DFT results

compound	symmetry	system	lab value	functional	remark	result
PtCaSr3O6	R-3c, No. 167	-	-	MACE-MPA-0 (machine-learned potential)	-	bulk modulus K 99 GPa
lutetium(III) fluoride	P-3m1, No. 164	-1.2% biaxial strain in the (0001) plane	-	PET-MAD-S 1.6 (machine-learned potential)	-	average volume per atom 13 Å^3/atom
SnHfGe2O8	I-4m2, No. 119	-	-	DFT-LDA	doubtful: it includes the strain energy of another functional's geometry	formation energy per atom -2.3 eV per atom
Al3PAs2	P3m1, No. 156	-0.5% biaxial strain in the (0001) plane	-	PBE+D3(BJ)	-	E_strain 0.592 meV per atom; average in-plane stress (tensile positive) -0.875 GPa
TaSi4C5	P3m1	-0.75% biaxial strain in the (0001) plane	-	rev-vdW-DF2	-	calculated electronic band gap 0.0 eV
Al4TeSe2S	P3m1	-	-	PBE+D3(BJ)	-	average volume per atom 25 Å^3/atom
CuRbO	I4/mmm, No. 139	-	-	DFT (PBEsol)	-	calculated electronic band gap 1.1 eV
Sn3MgO4	Cm, No. 8	-	-	PBE0@PBE	-	calculated minimum direct band gap 2.670 eV
FeVMnO4	C2/c, No. 15	-	-	PBE+U	-	formation energy per atom -2.1 eV per atom
Na6AsPO8	P23	-	-	r2SCAN meta-GGA	doubtful	orientationally averaged effective hole mass (harmonic average) 5.001 m_0
Ir5PdGe2Si	Amm2	at 3 GPa	-	PET-OMat-S (machine-learned potential)	-	average volume per atom 15 Å^3/atom
Ni3FeMn2	Pmmm, No. 47	-2% uniaxial strain along [100]	-	DFT (PBEsol)	-	largest Fe–ligand distance in the first coordination shell 2.483 Å
4H-zinc monosulfide	-	-	volume = 19.81 Å³/atom (4-layer polytype, diffraction)	Stillinger-Weber (force field)	-	average volume per atom 20 Å^3/atom
BaCrSb2	I4/mmm	-1.5% uniaxial strain along [001]	-	DFT (PBEsol)	-	cell length a 4.331 Å; unit-cell edge length c 24.21 Å; ρ 6.330 g cm⁻³; avg. NN distance r_NN 2.980 Å; shortest Cr–X distance (X in the first shell) 2.691 Å; largest Cr–ligand distance in the first coordination shell 3.063 Å
SnReSe4	P2/m	-	-	rev-vdW-DF2	doubtful: the run may have ended in a false, metastable or unconverged electronic or spin state	cell length a 5.576 Å; unit-cell edge length b 3.623 Å; unit-cell edge length c 6.903 Å; ρ 7.403 g cm⁻³; avg. NN distance r_NN 2.556 Å; lattice parameter β (conventional cell) 92.98 deg
TiZr2GeO8	Cm, No. 8	+1% biaxial strain in the (100) plane	-	DFT-LDA	doubtful	orientationally averaged effective hole mass (harmonic average) 6.872 m_0
trigonal tellurium	-	-	highest zone-centre phonon = 142 cm⁻¹ (crystalline tellurium, Raman scattering)	r2SCAN meta-GGA	without LO-TO splitting	top zone-centre optical mode 142 cm⁻¹
GeSi2	Cm, No. 8	+1.6% uniaxial strain along [010]	-	GFN1-xTB (tight binding)	-	average volume per atom 25 Å^3/atom
germanium(II) selenide	-	2D sheet	-	DFT-LDA	without LO-TO splitting	top zone-centre optical mode 237 cm⁻¹
Ni9Fe2Mn	P4/mmm, No. 123	-	-	MACE-MPA-0 (machine-learned potential)	without LO-TO splitting	top zone-centre optical mode 268 cm⁻¹
α-bismuth iron oxide	-	-	ordered moment = 3.8 μB (for Fe, approximate)	r2SCAN meta-GGA	-	maximum site-projected spin moment 3.943 μB
MnSr2O3F	P4/nmm, No. 129	-	-	PBE+U	-	average volume per atom 14 Å^3/atom
lead zirconate titanate 50/50	P4/mmm, No. 123	at 9 GPa	-	HSE06 hybrid DFT	-	calculated minimum direct band gap 2.807 eV
Mg3Zn2O5	R-3m	+3% uniaxial strain along [0001], other dimensions held	-	rigid-ion Morse (force field)	-	E_strain 8.213 meV per atom; tension-positive uniaxial stress 9.315 GPa
Ti3SrBa2O9	Cmm2, No. 35	-1.2% biaxial strain in the (010) plane	-	rigid-ion Morse (force field)	doubtful	average volume per atom 12 Å^3/atom
CdNa6Br8	Fm-3m, No. 225	-	-	DFT (PBEsol)	-	bulk modulus K 18 GPa
InCu	Pm-3m, No. 221	-	-	DFT-LDA	doubtful: it includes the strain energy of another functional's geometry	ΔE (vs. P4/mmm phase) 8.26 meV per atom
GeZnO2	Pmn2_1, No. 31	-	-	DFT (PBE)	-	ρ 5.149 g cm⁻³; avg. NN distance r_NN 1.922 Å; cell length a 3.236 Å; unit-cell edge length b 7.586 Å; unit-cell edge length c 4.467 Å; ⟨d⟩ from the Ge site to its 4 NNs 2.167 Å
Bi2LaO4Cl	P4/mmm, No. 123	-	-	DFT (PBEsol)	-	orientationally averaged effective hole mass (harmonic average) 0.987 m_0; shear modulus (VRH average) 29.36 GPa; Young's modulus (Voigt–Reuss–Hill average) 77.31 GPa; stiffness matrix element C11 161.0 GPa; stiffness matrix element C12 76.70 GPa
elemental cadmium	R-3m, No. 166	-	-	r2SCAN meta-GGA	-	stiffness matrix element C44 15.15 GPa
SnZn4SiO8	I-4, No. 82	-	-	DFT (PBE)	-	calculated minimum direct band gap 1.874 eV
Ni4PtFe3	P4/mmm, No. 123	-0.5% uniaxial strain along [001]	-	MACE-MPA-0 (machine-learned potential)	-	average volume per atom 12 Å^3/atom